Simulation summary

| Formula | Space group | System | Functional | Computed band gap [eV] | measured |
|---|---|---|---|---|---|
| antifluorite Li₂Se | No. 225 | -2% biaxial strain in the (111) plane | LDA | 2.71 | - |
| W | No. 229 | -1% biaxial strain in the (001) plane | LDA | 0.00 | unstrained W (Im-3m): band gap = 0 eV (a metal, no gap) |
| rock-salt TiN | No. 225 | +1% uniaxial strain along [111] | RPBE | 0.00 | unstrained TiN (rock-salt (B1), Fm-3m): band gap = 0 eV (a metal, no gap) |
| BeTe | F-43m | -2% uniaxial strain along [111] | PBEsol | 1.60 | unstrained BeTe (F-43m): band gap = 2.8 eV |
| ordered In₀.₅Al₀.₅Sb | No. 156 | - | GW (G₀W₀@PBE) | 1.05 | - |
| cubic perovskite BaLiF₃ | - | +3% uniaxial strain along [001], other dimensions held | GW (G₀W₀@PBE) | 9.68 | unstrained BaLiF3 (Pm-3m): band gap = 9.8 eV |
| sylvite (KCl) | - | - | HSE06 | 6.50 | band gap = 8.5 eV |
| Cs2SnBr5Cl | I4mm | - | optB88-vdW | 0.92 | - |